At the PET-MAD-S 1.6 (machine-learned potential) level, LiAuS (lithium gold sulfide) (P63/mmc) (remark: without LO-TO splitting) shows a top zone-centre optical mode of 246 cm^-1. At the MACE-MPA-0 (machine-learned potential) level, YLuSi2O7 (C2/m) (remark: without LO-TO splitting) shows a top zone-centre optical mode of 1050 cm^-1. At the PBEsol level, ZnO (zinc oxide) (-0.75% uniaxial strain along [11-20]) (remark: without LO-TO splitting) shows a top zone-centre optical mode of 532 cm^-1. In experiments on ZnO (P63mc), the highest zone-centre phonon is 552 cm⁻¹ (the silent B1 mode, at 10 K, by inelastic neutron scattering, on a single crystal). According to PBE, layered LiNbO2 (+1% biaxial strain in the (0001) plane) (remark: without LO-TO splitting) has a top zone-centre optical mode of 673 cm^-1. At the PBEsol level, InAl5P6 (P3m1) (on the lattice of InAl5As6) (remark: without LO-TO splitting) shows a top zone-centre optical mode of 419 cm^-1. At the optB88-vdW level, L12 MgAg3 (+1.5% biaxial strain in the (001) plane) (remark: without LO-TO splitting) shows a top zone-centre optical mode of 226 cm^-1. At the PET-MAD-S 1.6 (machine-learned potential) level, CsCl-type PdIn (-1.5% uniaxial strain along [001], other dimensions held) (remark: without LO-TO splitting) shows a top zone-centre optical mode of 140 cm^-1. At the PBE level, ordered CdSe0.5Te0.5 (P3m1) (+3% biaxial strain in the (0001) plane) (remark: without LO-TO splitting) shows a top zone-centre optical mode of 162 cm^-1.